r2SCAN run on 1T-PtS2 in P-3m1 finished: theoretical minimum vertical band gap = 1.086 eV
N12-SX run on BI3 in P63/m finished: theoretical minimum vertical band gap = 4.015 eV
HSE06 run on CdZn3SnO6 in R3m, +6.75% shear, axes [1-100] and [0001] finished: theoretical minimum vertical band gap = 1.286 eV
DD-RSH-CAM run on Rb2HfClBr5 in I4mm finished: theoretical minimum vertical band gap = 5.938 eV
GW (G0W0 from r²SCAN) run on Ca2ScNbO6 in Fm-3m finished: theoretical minimum vertical band gap = 4.662 eV
HSE06 run on paratellurite (TeO2), (001) plane strained biaxially by +1% finished: theoretical minimum vertical band gap = 4.160 eV, hole effective mass mh* harmonically averaged over directions = 2.717 m0, optical transition energy (median) = 7.863 eV, elastic strain energy = 0.304 meV/atom, average in-plane normal stress (+ tensile, − compressive) = 0.746 GPa [lab value: unstrained TeO2 (alpha-TeO2 (paratellurite), P41212): smallest direct gap = 3.79 eV (powder, diffuse reflectance spectroscopy)]
PBE0 run on Ga2AlN3 in P3m1 finished: theoretical minimum vertical band gap = 4.520 eV [lab value: Ga2AlN3 (alloy, P63mc): band gap = 4.09 eV (film, photoluminescence peak)]
r²SCANh run on cubic InP in F-43m, +6.75% shear, axes [001] and [110] finished: theoretical minimum vertical band gap = 1.284 eV, elastic strain energy = 17.58 meV/atom, shear stress = 3.254 GPa [lab value: unstrained InP (zincblende, F-43m): band gap = 1.34 eV (300 K, direct)]
PBEsol0 run on InGeTe3 in R-3 finished: theoretical minimum vertical band gap = 1.928 eV
GW (G0W0 from PBE) run on KYHfTiO6 in F-43m, fixed KLaHfTiO6 cell finished: theoretical minimum vertical band gap = 3.722 eV
HSE06 run on PtSnSe3 in C2/m finished: theoretical minimum vertical band gap = 1.604 eV
WC run on ZnHfSe3 in R-3, at a pressure of 6 GPa finished: theoretical minimum vertical band gap = 1.234 eV
evGW0@r²SCAN run on HgSb2SeSCl2 in Cm finished: theoretical minimum vertical band gap = 2.444 eV
rSCAN run on Cs3TaO4 in I-42m finished: theoretical minimum vertical band gap = 3.697 eV
AK13 run on Y3GaSe4S2 in P1, +3.6% biaxial strain in the (001) plane, other dimensions held finished: theoretical minimum vertical band gap = 2.657 eV
vdW-DF3-opt1 run on C10H12N2O8S2 in P-1, (001) plane strained biaxially by +2% finished: theoretical minimum vertical band gap = 3.254 eV
HSE06 run on InSn2TaO6 in Fm-3m finished: theoretical minimum vertical band gap = 2.904 eV, optical transition energy (median) = 6.238 eV
revPBE0 run on C6H18BGaO in P21/c finished: theoretical minimum vertical band gap = 7.771 eV
HSE06 run on CsRbNa4As2 in Pmm2 finished: theoretical minimum vertical band gap = 0.717 eV
evGW0@r²SCAN run on ZrPtS4 in P2/m, -0.5% uniaxial strain along [001] finished: theoretical minimum vertical band gap = 1.956 eV
PBEsol run on Ca3BiClBr2 in P4/mmm finished: theoretical minimum vertical band gap = 1.505 eV
r²SCAN0 run on C8H14O4 in P1, (010) plane strained biaxially by -0.5% (remark: doubtful: the cell may not be fully relaxed) finished: theoretical minimum vertical band gap = 7.998 eV
LDA run on Sn4Hg2S3Te3 in Pm finished: theoretical minimum vertical band gap = 0.660 eV
r2SCAN run on Pb5SSe4 in C2/m, +2% biaxial strain in the (001) plane, other dimensions held finished: theoretical minimum vertical band gap = 0.783 eV
HSE06 run on BaLu2PdO5 in P4/mbm finished: theoretical minimum vertical band gap = 4.022 eV, optical transition energy (median) = 9.846 eV
r2SCAN run on MgGa2SnN4 in Pmm2, uniaxial [010] strain of -3.6% finished: theoretical minimum vertical band gap = 0.967 eV
GW (G0W0 from PBEsol) run on Ag3ClI2 in Imm2 finished: theoretical minimum vertical band gap = 2.276 eV
HISS run on Na2SiMoN4 in I-4, +4.5% (001) biaxial strain, out-of-plane dimension fixed finished: theoretical minimum vertical band gap = 4.029 eV, hole effective mass mh* harmonically averaged over directions = 1.689 m0
B3LYP run on SiO2 in P1, +2% uniaxial strain along [100] finished: theoretical minimum vertical band gap = 7.782 eV [lab value: unstrained SiO2 (P42/mnm): optical gap = 8.75 eV (single crystal, 290 K, optical absorption threshold)]
AM05 run on Sr4SbAsBr2 in I-4m2 finished: theoretical minimum vertical band gap = 1.130 eV
B3LYP run on Mg2Hf2SnO8 in C2/m finished: theoretical minimum vertical band gap = 5.918 eV
PBEsol run on Sc2In2Al3N7 in Cm, -1.6% uniaxial strain along [010] finished: theoretical minimum vertical band gap = 2.201 eV